With RPBE, we obtain for RuCo2PdSi8 (P4/mmm) an energy of formation of -0.29 eV per atom.

Calculations on MgZnSn2O6 (Cm) with PBE yield an energy of formation of -1.73 eV per atom.

With GW (G0W0@PBE), we obtain for rhombohedral InAl₃O₆ (indium aluminum oxide) (R3) a computed smallest direct gap of 5.647 eV.

Calculations on monoclinic Pt₂Ni₂GeSi₃ (Pm) (-2.4% (010) biaxial strain, out-of-plane dimension fixed) with PBEsol yield a mean distance to the nearest neighbour of 2.340 Å, a shortest distance from Ni to its first shell of neighbours of 2.319 Å and a longest distance from Ni to its first shell of neighbours of 2.840 Å.

Calculations on tetragonal Mg₅Se₂Te₃ (I-4m2) with LAK yield an energy of formation of -1.13 eV per atom.

Calculations on rhombohedral graphite (C) (initially C2/m) with r2SCAN+rVV10 yield an energy relative to the P63/mmc structure of 0.21 meV/atom.

Calculations on tetragonal Zr₂CN (P4/mmm) (22% unlike-species pairs, P4/mmm ordering) with LDA (remark: doubtful: it includes the strain energy of another functional's geometry) yield an energy of formation of -1.71 eV per atom.

With PET-OMat-S (machine-learned potential), we obtain for monoclinic Pt₂Ni₂SiGe₃ (Pm) (remark: without LO-TO splitting) a top optical phonon of 330 cm⁻¹.

With r2SCAN0, we obtain for cubic KTlCr₂F₆ (potassium thallium chromium fluoride) (Fm-3m) a largest spin moment on one atom of 3.852 μB.

Calculations on rocksalt NaF (Fm-3m) with HSE06@PBE yield a computed smallest direct gap of 8.738 eV. Experimentally, it has a band gap of 11.5 eV (approximate).

With BLYP, we obtain for ZrTiAs2 (P3m1) (P3m1 order with 23% unlike pairs) a volume of 20.1 Å³ per atom.

With r²SCAN, we obtain for W2GeSi (P-6m2) an elastic constant C13 of 190.8 GPa, an elastic constant C33 of 420.4 GPa, an elastic constant C44 of 203.7 GPa, a Poisson's ratio (Hill average) of 0.274, a longitudinal speed of sound in a polycrystal of 5.457 km/s and a transverse speed of sound in a polycrystal of 3.047 km/s.

Calculations on TaW3GeSi7 (Cm) with r²SCAN yield a shortest distance from Si to its first shell of neighbours of 2.602 Å and a longest distance from Si to its first shell of neighbours of 2.694 Å.

Calculations on rhombohedral MgSiN₂ (R-3m) with HSE06@PBE yield a computed band gap of 5.74 eV. As measured, MgSiN2 (Pna21) has a band gap of 5.6 eV (X-ray emission and absorption).

Calculations on cubic GaAl₃N₄ (gallium aluminum nitride) (P-43m) (sheared by +3.6% between the [001] and [110] axes) with GW (G0W0@PBEsol) yield a computed band gap of 4.63 eV. In the lab, Al0.75Ga0.25N (alloy, wurtzite, P63mc) shows a band gap of 5.25 eV (film, 300 K, deep-UV photoluminescence).

Calculations on Pt3Li3ZnSn (Pmm2) with PET-OMat-S (machine-learned potential) yield an energy of formation of -0.50 eV per atom.